## TaSe2, sheet, -1% biaxial strain in its plane
GGA-PBE results
remark: without LO-TO splitting
maximum zone-center phonon frequency (no LO-TO splitting): 254 cm-1

## NiFePBr, sheet, -1.6% uniaxial strain in its plane, at right angles to a shortest lattice vector
PET-OMat-S (machine-learned potential) results
remark: without LO-TO splitting
maximum zone-center phonon frequency (no LO-TO splitting): 372 cm-1

## ZnSiCl6 (R-3, #148)
GGA-PBE results
remark: without LO-TO splitting
maximum zone-center phonon frequency (no LO-TO splitting): 351 cm-1

## thallium monobromide, two-dimensional crystal
DFT-LDA results
remark: without LO-TO splitting
maximum zone-center phonon frequency (no LO-TO splitting): 124 cm-1

## Pb3HfSnO7 (I4mm, #107)
MACE-MPA-0 (machine-learned potential) results
remark: without LO-TO splitting
maximum zone-center phonon frequency (no LO-TO splitting): 658 cm-1

## anatase-type zirconium(IV) oxide, -2.25% [001] uniaxial strain
GGA-PBEsol results
remark: without LO-TO splitting
maximum zone-center phonon frequency (no LO-TO splitting): 605 cm-1
experiment: unstrained ZrO2 (monoclinic, P21/c): highest zone-centre phonon 753 cm⁻¹ (powder, Raman spectroscopy)

## LiAuPbN2 (P-4m2, #115)
GGA-PBE results
remark: without LO-TO splitting
maximum zone-center phonon frequency (no LO-TO splitting): 427 cm-1

## barium metaantimonate (P-31m, #162)
GGA-PBEsol results
remark: without LO-TO splitting
maximum zone-center phonon frequency (no LO-TO splitting): 643 cm-1

## BaCa2PbO (P4/mmm, #123), +0.5% isotropic strain within the (100) plane
GGA-PBE results
remark: without LO-TO splitting
maximum zone-center phonon frequency (no LO-TO splitting): 275 cm-1

## Ga2AlAs3 (Imm2, #44), -1% isotropic strain within the (001) plane
SevenNet-l3i5 (machine-learned potential) results
remark: without LO-TO splitting
maximum zone-center phonon frequency (no LO-TO splitting): 332 cm-1

## PtCo2NiSi8 (C2/m)
MACE-MPA-0 (machine-learned potential) results
remark: without LO-TO splitting
maximum zone-center phonon frequency (no LO-TO splitting): 358 cm-1

## RbAgI2 (P-3m1, #164), at 2 GPa
GGA-PBEsol results
remark: without LO-TO splitting
maximum zone-center phonon frequency (no LO-TO splitting): 114 cm-1

## CuZn5O6 (P3m1, #156)
MACE-MPA-0 (machine-learned potential) results
remark: without LO-TO splitting
maximum zone-center phonon frequency (no LO-TO splitting): 509 cm-1

## NiZnSe2 (R-3m, #166), -1.6% isotropic strain within the (0001) plane
GGA-PBE results
remark: without LO-TO splitting
maximum zone-center phonon frequency (no LO-TO splitting): 205 cm-1

## Al3AsSb2 (Imm2, #44), +0.8% isotropic strain within the (001) plane
DFT-LDA results
remark: without LO-TO splitting
maximum zone-center phonon frequency (no LO-TO splitting): 344 cm-1

## 1T-HfTe2 (P-3m1)
rev-vdW-DF2 results
remark: without LO-TO splitting
maximum zone-center phonon frequency (no LO-TO splitting): 178 cm-1